formula; space group; system; method; result; experiment
Bi1 Mn1 Po2 V2; P-3m1, #164; -; r²SCAN+rVV10; "mass per unit volume 8.76 g cm⁻³; ΔE vs. competing phases 65 meV per atom; atomisation energy per atom 3.62 eV/atom; N(E_F) 0.24 per eV per atom"; -
Ge1 N2 Yb1; I-42d, #122; -; r²SCAN+rVV10; net magnetization 0.00 μB per atom; -
Fr4 Sn1 Te4; P-43m, #215; -; r²SCAN+rVV10; "mass per unit volume 5.50 g cm⁻³; ΔE vs. competing phases 60 meV per atom"; -
Cu1 Li2 O4 V1; Pc, #7; -; r²SCAN+U; formation energy per atom -2.10 eV/atom; -
ScOBr; P4/nmm; -; DFT-HSE06; theoretical band-gap energy 4.89 eV; -
orthorhombic LaTiO3; Pnma, #62; double counting: following, kelvin: 600; r²SCAN+DMFT at 600 K, paramagnetic; largest long-lived local moment of the paramagnet along a single axis from dynamical mean-field theory 0.89 μ_B; -
Ag2W2O7; Fd-3m; -; DFT-HSE06; formation energy per atom -1.37 eV/atom; -
monoclinic Ga2S3; Cc, #9; nonmagnetic calculation; r²SCAN+rVV10; V/N 21.3 Å3/atom; Ga2S3 (Cc): volume 21.34 Å³/atom (294 K, diffraction)